Computed values

Crystal; Symmetry; Case; measured; Theory; Remark; Result
MgAl4As4Te; Cmc2_1; -; -; r2SCAN+rVV10; -; formation energy -0.64 eV/atom
Sr7CrTa4V4O24; P2/c; -; -; r2SCAN+U; the magnetic order is undecided; "largest atomic moment 3.25 μB; magnetisation 0.05 T; lead of parallel spins over the best other order -4 meV per magnetic atom"
Ti18Al5Sn7N9; Amm2; -; -; r2SCAN; -; volume 14.4 Å³/atom
Zn2Si5O12; P2; -; -; r2SCAN; -; volume 13.4 Å³/atom
RaLa24As23; P4/nnc; -; -; r2SCAN+rVV10; -; "density 6.84 g/cm³; energy above competing phases 289 meV/atom; cohesive energy 5.08 eV/atom; states at Fermi level 0.33 per eV per atom"
tetragonal spinel Zn2GeO4; -; -; -; r2SCAN; -; formation energy -1.75 eV/atom
Sc2MgC; R-3m; -; -; r2SCAN; -; net magnetic moment 0.00 μB/atom
KCdF3; Pnma; -; volume 16.13 Å³/atom (diffraction); r2SCAN+rVV10; -; volume 14.9 Å³/atom
AgAu2TaTe4; P-42m; interstitial hydrogen (H_i); -; r2SCAN+rVV10, against HSE06's band edges; -; "defect's donor level, below the conduction-band bottom 1.36 eV; defect's acceptor level, above the valence-band top 0.28 eV; defect's deepest level, from the nearer band edge 0.28 eV; formation energy of interstitial H⁺ at the valence-band top 1.50 eV"
LiBaCdInSe4; I-4; -; -; r2SCAN; -; net magnetic moment 0.00 μB/atom
Y2HfN3; P-3m1; -; -; r2SCAN; -; formation energy -1.94 eV/atom
Na2SrAl2SiO4(PO4)2; I4_1/acd; -; -; r2SCAN; -; "shear modulus 87 GPa; Young's modulus 217 GPa"
TlLa15BiIn15O48; P1; -; -; HSE06; -; calculated band gap 2.06 eV
Hf3In2B4; P-6m2; -; -; r2SCAN; -; formation energy -0.75 eV/atom
AlCr3O6; R3; -; -; r2SCAN; -; volume 9.4 Å³/atom
NiGaF7; Pmma; -; -; r2SCAN+rVV10; -; net magnetic moment 0.00 μB/atom
CsNi2SiAsO7; R-3; -; -; r2SCAN+U+rVV10; -; formation energy -1.78 eV/atom
Nd5NSe4; C2/m; (10-1) surface; -; r2SCAN; -; adsorption energy of whole NH3 in r2SCAN -0.85 eV
MgHgO2; R-3m; -; -; HSE06; -; calculated band gap 3.30 eV
Li3GeSe3; R-3; -; -; r2SCAN+rVV10; -; formation energy -0.95 eV/atom
ZnTa2O6; Pbcn; (211) surface; -; r2SCAN; -; surface energy 1.12 J/m2
Li2LaInSe4; I-42m; -; -; r2SCAN; -; "density 5.01 g/cm³; energy above competing phases 61 meV/atom; cohesive energy 3.92 eV/atom"
B2SeS; Cm; -; -; HSE06+D3; -; net magnetic moment 0.00 μB/atom
Ba2Ca13Pt6In3; C2/m; -; -; PBEsol; -; formation energy -0.66 eV/atom
Pd9Zn9Si2; P4/mmm; -; -; r2SCAN; -; net magnetic moment 0.00 μB/atom
Ag2HgSiS4; Pc; -; -; derived from HSE06, and from the study of doping limits (r2SCAN, against HSE06's band edges); -; span between the two doping limits 0.88 eV
Pb3HgRu4O14; R-3m; (11-20) surface; -; r2SCAN; -; surface energy 0.90 J/m2
Co2HfSi; Cmcm; -; -; r2SCAN; -; "shear modulus 115 GPa; Young's modulus 283 GPa"
Pt4Si; P4/nmm; -; -; r2SCAN; -; net magnetic moment 0.00 μB/atom
Sc3Ga5O12; P21/m; -; -; HSE06; -; calculated band gap 4.75 eV
Ba2La3AsSe2S2; I4/mmm; -; -; PBEsol; -; formation energy -1.98 eV/atom
CsTa7Te4; Cmmm; -; -; r2SCAN+rVV10; -; "shear modulus 29 GPa; Young's modulus 74 GPa"